DFT results

When tetragonal Sr2AlO3H in I4mm, No. 107 is calculated with r²SCAN, the lattice parameter a is 3.754 Å and the unit cell dimension c is 12.84 Å.
When the (001) surface of YAl3O6 in C2/c (10.2 Å film) is calculated with HSE12s (remark: doubtful: it includes the strain energy of another functional's geometry), the surface formation energy is 1.54 J/m^2.
We ran r²SCAN on a (0 0 1)-oriented tetragonal Sc2Ti2Sn2N surface in I4/mmm, No. 139 (7.4 Å film) and found that its work function is 3.62 eV.
When the Nb_{Ti} defect (3-fold site) in ε-TiO (1 in 18) is calculated with PET-MAD-S 1.6 (machine-learned potential), the substitution energy E_sub is 1.41 eV.
When Zn3Se2Te in I-4m2 is calculated with Stillinger-Weber (force field), the elastic stiffness coefficient c44 is 33.68 GPa, the polycrystalline Poisson's ratio ν (Hill average) is 0.316, the isotropic aggregate V_P is 4.629 km s⁻¹, the shear sound speed (polycrystalline) is 2.401 km s⁻¹ and the Θ_D (elastic) is 274.6 K.
When monoclinic SrTeO4 in P2/c, No. 13 is calculated with LDA, the direction-averaged hole mass m_h (harmonic mean) is 2.538 m₀.
When tetragonal TiNb2Ru3 in P4/mmm, No. 123 is calculated with HSE (remark: doubtful: it includes the strain energy of another functional's geometry), the ΔH_f is -0.55 eV/atom.
We ran r²SCAN on the Sn_{Ga} defect in tetragonal Sc2ZnGa in P4/mmm, No. 123 (1 in 8) and found that its average DOS within approximately ±0.4 eV of the Fermi level is 0.570 states/eV per atom.
When the Cd_{Al} defect (4-fold site) in θ-Al2O3 (1 in 16) is calculated with r²SCAN, the total magnetization of the cell is 1 μ_B and the largest atomic spin magnetic moment is 0.326 μ_B.
We ran rVV10 on Se substituting for Te (site 2 of 4) in W3VS4Te4 in P3m1 (1 in 16) and found that its substitution energy E_sub is -0.93 eV.
When thortveitite-type Mn2P2O7 is calculated with r²SCAN (remark: not the ground state), the lattice parameter a is 6.636 Å, the cell length b is 8.569 Å and the unit cell dimension c is 4.545 Å. Measurements on it find a = 6.62, b = 8.578, c = 4.538 Å (powder, 296 K, X-ray diffraction, on the paper's own axes).
When a neutral Cr vacancy in Nb2Cr3Si in P63/mmc (36-atom cell, from the pure elements) is calculated with HSE (remark: doubtful: it includes the strain energy of another functional's geometry), the formation energy is 3.02 eV.
We ran r²SCAN+rVV10 on Pd substituting for Pb in rock-salt PbSe in Fm-3m (1 in 16) and found that its substitution energy E_sub is 2.24 eV.
When the Ge_{C} defect in 211 MAX phase Ti2AlC (1 in 8) is calculated with LDA, the average DOS within approximately ±0.4 eV of the Fermi level is 0.443 states/eV per atom.
We ran GGA-PBEsol on HfTaVC2 in R3m (remark: without LO-TO splitting) and found that its highest-frequency Γ mode without LO–TO splitting is 670 cm-1.
We ran r²SCAN on monoclinic Pd4Ni2Si7Ge in Cm, No. 8 (remark: doubtful: the cells may differ in a second way, such as a distortion that only some of them made, so their differences needn't come from the stated change) and found that its enthalpy of mixing ΔH_mix from the R-3m end members Pd2NiGe4 and Pd2NiSi4 is 3.326 meV/atom.